DFT results

rhombohedral CdZn$_{4}$O$_{5}$ (#160); PBE; energy of formation -1.32 eV per atom
Y2AsPSe8 (I-4m2); SevenNet-l3i5 (machine-learned potential); energy of formation -0.73 eV per atom
cubic WMoO$_{6}$ (#225); PBE; energy of formation -2.01 eV per atom
cubic BaTiO3 (Pm-3m), started as Pmmm; r²SCAN (remark: doubtful: it includes the strain energy of another functional's geometry); energy of formation -3.36 eV per atom [measured: BaTiO3 (P4mm): formation enthalpy = -3.441 eV/atom (298 K, Barin's thermochemical tables)]